DFT (r2SCAN) predicts that Sc3Zr2 (space group C2/m) has a compression modulus of 67 GPa. DFT (r2SCAN) gives NTi3V (space group P2/m) a compression modulus of 148 GPa. DFT (PBEsol) predicts that NbPt (space group Pmma) has a compression modulus of 254 GPa. r2SCAN+rVV10 gives Ba4In2Se5Te2 (space group P4/mbm) a compression modulus of 34 GPa. r2SCAN+U+rVV10 predicts that mcbirneyite (copper(II) orthovanadate) has a compression modulus of 82 GPa. When it is measured, the bulk modulus is 52 GPa (high-pressure synchrotron X-ray diffraction). DFT (r2SCAN) predicts that NiAs-type PtSn has a compression modulus of 146 GPa. DFT (r2SCAN) predicts that La8O26PbSi6Sr (space group P3) has a compression modulus of 124 GPa. DFT (r2SCAN) gives O20PbTi9 (space group C2/m) a compression modulus of 174 GPa.